Simulation summary

crystal	symmetry	system	functional	result	experiment
tetragonal magnesium tin oxide (MgSn₅O₆)	P4mm	-	PBE+D3(BJ)	formation energy -1.51 eV atom⁻¹	-
wurtzite GaAs	P6₃mc	-	LAK	Hill-averaged shear modulus G_H 47.18 GPa; Young's modulus (Voigt–Reuss–Hill average) 114.2 GPa; elastic stiffness c11 136.6 GPa; elastic stiffness c12 44.57 GPa; elastic stiffness c13 18.09 GPa	GaAs (F-43m): shear modulus 46.6 GPa, Young's modulus 123 GPa
rhombohedral Pd₆GeBi	R-3m	+1.5% biaxial strain in the (0001) plane	DFT-PBE	volume per atom 16.9 Å³ per atom	-
rock-salt AgF	Fm-3m	-0.5% biaxial strain in the (110) plane	DFT-PBEsol	avg. Fermi velocity v_F 2.143 10⁵ m/s; strain energy per atom -0.080 meV atom⁻¹; mean in-plane normal stress in the tension-positive convention 0.087 GPa	-